| Crystal | Space group | System | Theory | Remark | Result | experimental value |
|---|---|---|---|---|---|---|
| orthorhombic TiTaNbN₃ | Imm2, no. 44 | - | PET-MAD-S 1.6 (machine-learned potential) | - | formation energy -1.42 eV/atom | - |
| trigonal lutetium trifluoride | P3̄m1, no. 164 | -1.2% [0001] uniaxial strain | PBE+D3 | doubtful; without LO-TO splitting | highest zone-center phonon 468 cm-1 | unstrained LuF3 (Pnma): highest zone-centre phonon 528 cm⁻¹ (295 K, polarized Raman) |